Computed values

CoTe (cobalt(II) telluride) in P63/mmc, (10-10) facet, 10.0 Å thick layer | PBEsol | work function 4.62 eV
NbFeSb in F-43m, (110) surface, 12.6 Å film | r2SCAN (remark: doubtful) | work function 4.11 eV
VWCN in R3m, (11-20) facet, 4.6 Å thick layer | r2SCAN | work function 4.58 eV
Cu3Au-type Ni3Pt, (111) facet, 8.4 Å thick layer | PBE | work function 5.17 eV
TiAu2 in I4/mmm, (001) facet, 12.7 Å thick layer | PBEsol | work function 5.23 eV
NbS2 (niobium disulfide), two-dimensional crystal | LDA | work function 6.32 eV
EuGe2-type calcium disilicide, (11-20) facet, 9.7 Å thick layer | LDA | work function 4.16 eV
VNbO4 in I-4m2, (100) surface, 5.8 Å film | PBEsol | work function 3.98 eV
ordered Zr0.5Ti0.5N in Pmmn, (100) facet, 6.2 Å thick layer | PBE | work function 3.48 eV
CoFe, thin film exposing the (001) face, parent-cubic {110} orientation, thickness of about 8 Å, with replacement of the outermost iron by ruthenium | r2SCAN (remark: doubtful) | work function 5.36 eV
tetragonal iron(II) sulfide, two-dimensional crystal, 2-layer stack | r2SCAN+rVV10 (remark: doubtful) | work function 5.00 eV
L12 CuNi3, (111) facet, 10.1 Å thick layer | PBE | work function 4.97 eV
SrGaAl2Si in P-3m1, (11-20) facet, 4.2 Å thick layer | PBE | work function 3.74 eV
NaFeAs (sodium iron arsenide) in P4/nmm, (100) facet, 9.7 Å thick layer | PBEsol (remark: doubtful) | work function 3.46 eV; vs expt.: NaFeAs (P4/nmm): work function = 2.45 eV (on the (001) face, by laser photoemission, on a cleaved crystal)
TiCu2 in Cmcm, (001) facet, 10.9 Å thick layer | PBEsol | work function 4.60 eV
TiMoC in P3m1, (11-20) facet, 6.0 Å thick layer | PBE | work function 3.03 eV